First-principles data

[HSE06 hybrid DFT] HgCu2SiSeS2Te [#8], uniaxially strained by +2% along [001]: longest distance from S to its first shell of neighbours = 2.351 Å, mean transverse strain = -0.653 %
[SevenNet-0 (machine-learned potential)] ordered Zn0.125Cd0.875Se0.125Te0.875 [#25]: volume = 34.7 Å³ per atom
[SCAN+rVV10] neptunium disilicide [#15]: calculated band gap = 0.00 eV
[r2SCAN meta-GGA] ordered In0.4Ga0.6As0.4Sb0.6 [#160], with the lattice vectors of In2Ga3P2Sb3: calculated band gap = 0.00 eV
[DFT (PBEsol)] CoNi3 [I4/mmm]: volume = 10.4 Å³ per atom
[r2SCAN meta-GGA] Tl6Co5Mn [#65], +1% isotropic strain within the (001) plane (remark: doubtful): energy relative to the unstrained cell = 0.914 meV/atom, mean in-plane stress, positive in tension = 0.807 GPa
[revTPSS] CaPdSnGe [R3m]: density of states within about 0.2 eV of the Fermi level = 0.424 states/eV per atom, mean Fermi velocity = 5.493 10⁵ m/s
[r2SCAN meta-GGA] BiEuLi [#194]: net moment = 2.33 μB per atom
[DFT (PBEsol)] AlLuZnSeTe3 [#1]: calculated band gap = 0.93 eV
[SOGGA] CdAg3 [Pm-3m]: density of states within about 0.2 eV of the Fermi level = 0.263 states/eV per atom, mean Fermi velocity = 12.79 10⁵ m/s
[DFT (PBEsol)] TeSe3O [#1], -1.5% isotropic strain within the (001) plane (remark: doubtful): hole mass (harmonic mean over directions) = 0.733 m_e
[HSE06 hybrid DFT] Li4CaSb2 [#166]: energy of formation = -0.86 eV per atom
[HSE06+D3] AgH4WNTe4 [#82]: calculated smallest direct gap = 1.345 eV, median energy of the optical transitions = 3.162 eV
[rev-vdW-DF2] SiC2O4 [#15]: volume = 13.1 Å³ per atom
[HSE06 hybrid DFT] Sr3Ga3Ge2TaO14 [#150], +3% isotropic strain within the (0001) plane: calculated smallest direct gap = 5.244 eV, energy relative to the unstrained cell = 11.74 meV/atom, mean in-plane stress, positive in tension = 4.431 GPa
[DFT (PBEsol)] MnYC2 [#63], udud magnetic order: net moment = 0.00 μB per atom
[HSE06 hybrid DFT] ordered Ga0.5Al1.5NSb [#6]: calculated band gap = 0.00 eV
[DFT (PBEsol)] InCo7 [#225], under 2.5 GPa pressure: net moment = 1.27 μB per atom
[HSE06 hybrid DFT] TiSnPt10P2 [I4/mmm]: density of states within about 0.4 eV of the Fermi level = 0.345 states/eV per atom
[GLLB-SC] Pb4GeSe5 [#79]: calculated smallest direct gap = 1.221 eV [lab value: Pb4GeSe5 (alloy, Fm-3m): band gap 0.35 eV (300 K)]
[r2SCAN meta-GGA] Rh3Pu [#221], +2% isotropic strain within the (110) plane: density of states within about 0.2 eV of the Fermi level = 2.598 states/eV per atom, mean Fermi velocity = 1.635 10⁵ m/s, energy relative to the unstrained cell = 12.64 meV/atom, mean in-plane stress, positive in tension = 6.279 GPa
[PET-OMat-S (machine-learned potential)] CuSbSn [R-3m] (remark: doubtful: it relaxed to a cell whose proportions differ from the given one's by over 8%): energy of formation = 0.06 eV per atom
[HSE12s] Rh2W [#139]: density of states within about 0.2 eV of the Fermi level = 0.515 states/eV per atom, mean Fermi velocity = 7.383 10⁵ m/s, shear modulus (Hill average) = 148.3 GPa, Young's modulus (Hill average) = 382.4 GPa, elastic constant C11 = 571.5 GPa, elastic constant C12 = 147.9 GPa
[evGW0@PBEsol] Zn2Ba4PNAs2 [#6], -0.5% isotropic strain within the (001) plane (remark: doubtful: the step to a band edge, which was taken from another method's bands, may not hold here): calculated band gap = 1.07 eV
[HSE06 hybrid DFT] AuBa2O2I [#166]: calculated smallest direct gap = 3.467 eV
[r2SCAN+rVV10] NiCa2N2 [#12], uniaxially strained by -1% along [010]: volume = 14.8 Å³ per atom [lab value: unstrained NiCa2N2 (I4/mmm): volume 15.56 Å³/atom (297 K, diffraction)]
[DFT (PBEsol)] AgAuLa [#107]: energy of formation = -0.49 eV per atom
[r2SCAN meta-GGA] MoNiCu2O6 [#146], with the lattice vectors of Mn2NiMoO6: calculated band gap = 0.00 eV
[HSE06+D3(BJ)] C9H5N [#2], +1.5% isotropic strain within the (001) plane: calculated band gap = 3.86 eV
[B3LYP] AgSbSe [#62], uniaxially strained by +1.6% along [001] (remark: doubtful: the run may have ended in a false, metastable or unconverged electronic or spin state): calculated smallest direct gap = 0.259 eV
[HSE06 hybrid DFT] Al2Y6O [#225]: density of states within about 0.2 eV of the Fermi level = 0.673 states/eV per atom
[HSE06 hybrid DFT] alpha-molybdenum tetrachloride, with the lattice vectors of NbCl4: largest spin moment on one atom = 0.856 μB